compound, symmetry, system, experiment, method, volume per atom [Å³ per atom]
chalcopyrite SnZnP₂, I-42d, -, -, PBEsol, 22.3
NbIr, P4/mmm, -, volume = 15.66 Å³/atom (diffraction), HSE06, 15.6
tetragonal NbKO₃, P4mm, -, volume = 12.98 Å³/atom (diffraction), r2SCAN, 13.0
Cs2LiRhCl6, P-3m1, -, -, optB88-vdW, 26.6
rhombohedral LuCaSe₂, R-3m, -, -, r2SCAN, 23.7
tetragonal InMn₂AgTe₄, I-42m, (001) plane strained biaxially by -0.75%, -, HSE06, 33.1
tetragonal Pt₃W₂, I4/mmm, -, -, PET-OMat-S (machine-learned potential), 15.6
herzenbergite (SnS), -, (100) plane strained biaxially by +1%, unstrained SnS (Pnma): volume = 24.19 Å³/atom (diffraction), LDA, 23.3